Simulation summary

Crystal & Space group & Case & measured & Functional & Computed bandgap energy [eV] \\
\hline
AsAl$_{2}$BN$_{4}$ & Cm, #8 & P = 6 GPa & - & PBE0@PBE & 2.45 \\
Zr$_{2}$S$_{2}$SeTe & - & 2D sheet & - & RPBE & 0.26 \\
GeSn$_{2}$S$_{3}$Se$_{3}$ & - & 2D sheet & - & DFT-LDA & 0.67 \\
C15 ScIr2 & Fd-3m & - & band gap = 0 eV (C15, a metal, no gap) & GGA-PBE & 0.00 \\
PtPd$_{2}$Ni$_{3}$Si$_{3}$ & Amm2, #38 & - & - & r²SCAN & 0.00 \\
Ni$_{4}$TiGeO$_{8}$ & F$\bar{4}$3m, #216 & - & - & HSE03 & 3.46 \\
AlSb & F-43m & - & band gap = 1.6 eV (300 K) & r²SCAN & 1.52 \\
ScNbO4 & P21 & - & ScNbO4 (monoclinic wolframite-type, P2/c): band gap = 4.8 eV (powder, UV-vis diffuse reflectance) & GGA-PBEsol & 2.72 \\
HfZrW2Nb2 & Imm2 & - & - & GGA-PBE & 0.00 \\
Si$_{2}$As$_{3}$PO$_{14}$ & P1, #1 & - & - & GGA-PBE & 2.79 \\
B$_{2}$NP & R3m, #160 & - & - & B3LYP & 1.82 \\
La$_{3}$YTi$_{4}$O$_{12}$ & Im$\bar{3}$m, #229 & - & - & GGA-PBEsol & 0.00 \\